First-principles data

crystal	symmetry	system	measured	functional	V/N [Å3/atom]
MnP2O7	No. 176	-	-	r2SCAN+U	12.2
Gd5Au2Te	I4/mcm	-	-	r²SCAN	27.2
FeAl6	No. 63	-	-	OFR2	14.6
SnS2	No. 166	-	-	r2SCAN+rVV10	23.1
Pr3Co3Ga	Cmcm	-	-	r²SCAN	21.4
Sr3Al2As4	No. 15	-	-	r2SCAN+rVV10	26.6
NaScTiO4	No. 4	spin-unpolarized	-	r²SCAN	11.1
BaSr5O6	No. 12	-	-	r²SCAN	17.9
Ni3Si	Pm-3m	-	-	r²SCAN	10.4
VO2	No. 5	-	VO2 (P21/c): volume 9.84 Å³/atom (diffraction)	HSE	11.4
Ag2HgSnTeSe3	No. 8	-	-	optB86b-vdW	29.4
Au	-	-	volume 16.96 Å³/atom (diffraction)	r²SCAN	17.5